Simulation summary

At the DFT (LDA) level, Zr4TaC5 (I4/m) (remark: doubtful: it includes the strain energy of another functional's geometry) shows a formation energy of -0.89 eV/atom.
According to rev-vdW-DF2, PtSSe (P63mc) has a B_0 of 48 GPa.
At the DFT (LDA) level, NaCaIrH6 (P4/nmm, No. 129) shows a m_e* of 0.53 m₀.
At the PBEsol+SOC level, RbCr5S8 (C2/m, No. 12) shows a magnetic moment of 1.07 μB per atom.
At the hybrid DFT (HSE06) level, Au3Mg4 (I4/mmm, No. 139) shows a formation energy of -0.44 eV/atom.
At the DFT (PBEsol) level, rock salt CoO (Fm-3m, No. 225) (-0.8% biaxial strain parallel to (110)) (remark: not the ground state) shows a crystal density of 6.892 g/cc, a nearest-neighbor distance averaged over all atoms of 2.063 Å, a d_min(Co–first shell) of 2.063 Å, a maximum distance from Co to its first-shell neighbors of 2.092 Å and a relative change in the (110) interplanar spacing of 2.003 %. Measurements on unstrained CoO (rock salt, Fm-3m) find a density of 6.44 g/cm³ (303 K, X-ray density).
According to PET-OMat-S (machine-learned potential), Hf3SnSi (Cmmm) has a lowest optical-branch frequency at the BZ center (negative for an imaginary mode) of 81.68 cm^-1.
At the Tersoff (force field) level, 6H-SiC (P63mc) (started as P63mc (form 2)) shows a volume per atom of 10.1 Å3/atom. Experiment gives SiC (P63mc) a volume of 10.36 Å³/atom (6-layer polytype, diffraction).
According to PET-MAD-S 1.6 (machine-learned potential), UCd2O5 (C2/c, No. 15) (+1% biaxial strain parallel to (001)) has an elastic strain energy of 0.961 meV atom⁻¹ and an average in-plane stress (tensile positive) of 1.099 GPa.
At the PBEsol+DMFT level, ordered MoReS1.5Te2.5 (P3m1, No. 156) shows a calculated bandgap of 0.00 eV.
At the DFT (LDA) level, PdCd (Pm-3m, No. 221) shows a density of states within about 0.2 eV of the Fermi energy of 0.393 states/eV per atom, a C11 of 145.1 GPa, a C12 of 158.2 GPa and a C44 of 85.32 GPa.
At the mBEEF level, beta-CeZnPO (-0.75% biaxial strain parallel to (10-10)) shows a density of states within about 0.2 eV of the Fermi energy of 0.323 states/eV per atom, a spin polarisation in the vicinity of the Fermi level of 100 % and a largest single-site spin moment (m_max) of 0.901 μB.
At the hybrid DFT (HSE06) level, TaMnCoAl (F-43m, No. 216) shows a calculated bandgap of 1.51 eV.
At the DFT (r2SCAN) level, RuNiGe2Si2 (R-3m) shows a volume per atom of 14.9 Å3/atom.
According to vdW-DF3-opt1, Ta3Sn (Pm-3n, No. 223) (remark: doubtful: it includes the strain energy of another functional's geometry) has a formation energy of -0.03 eV/atom.
At the hybrid DFT (HSE06) level, In2S3 (R-3c, No. 167) (uniaxially strained by +0.5% along [11-20]) shows a calculated bandgap of 1.46 eV. Experiment gives unstrained In2S3 (I41/amd) a band gap of 2.12 eV (powder, optical characterisation).
At the SCAN level, RbTaCl6 (R-3m, No. 166) shows a m_e* of 2.30 m₀.
At the DFT (PBEsol) level, CsCoBr3 (P63/mmc) shows a volume per atom of 29.2 Å3/atom.
At the DFT (r2SCAN) level, CrPt5 (Pm, No. 6) shows a density of states within about 0.4 eV of the Fermi energy of 1.136 states/eV per atom and a largest single-site spin moment (m_max) of 3.127 μB.
According to rev-vdW-DF2, HfTe5 (Cmcm, No. 63) has a volume per atom of 33.2 Å3/atom. In experiments on it, the volume is 32.95 Å³/atom (diffraction).
According to vdW-DF-C09, IBrCl2 (P-1, No. 2) has a formation energy of -0.61 eV/atom.
According to hybrid DFT (HSE06), Sc6Zn7 (R-3m) has a formation energy of -0.27 eV/atom.
According to EAM (force field), Ti3Ni2AgAl15 (Cm) (remark: doubtful: it relaxed to a cell whose proportions differ from the given one's by over 8%) has a volume per atom of 16.4 Å3/atom.
At the PET-OMat-S+D3(BJ) (machine-learned potential) level, LaBiH2I4 (C2/m, No. 12) shows a formation energy of -0.96 eV/atom.
According to DFT (r2SCAN), TiWAlC (P-6m2, No. 187) (uniaxially strained by +0.5% along [1-100]) has a calculated bandgap of 0.00 eV.
According to TM, BaPdP (P63/mmc) has a calculated bandgap of 0.00 eV.
At the DFT (PBEsol) level, In4AlPSb4 (R3m) shows a formation energy of -0.09 eV/atom.
According to DFT (LDA), Mg4HgPbSe4Te2 (Cm, No. 8) (-1.5% biaxial strain parallel to (010)) has a m_e* of 0.20 m₀.
At the DFT (r2SCAN) level, InGaZnO4 (R3m, No. 160) (+0.5% biaxial strain parallel to (10-10)) shows a calculated smallest valence-to-conduction band gap at the same k-point of 1.677 eV. Experimentally, unstrained InGaZnO4 (R-3m) has a band gap of 3.27 eV (powder, optical gap).
At the DFT (r2SCAN) level, Co4PdPt3 (Cm, No. 8) (shear strain of +1.5% between the [100] and [010] directions) shows a magnetic moment of 1.22 μB per atom.
According to GLLB-SC, MgZn7Se8 (I-42m) has a calculated bandgap of 2.55 eV.
According to DFT (PBEsol), MnRhAsO (Pmmn) (spins up-up-down-down) has a nearest-neighbor distance averaged over all atoms of 2.205 Å.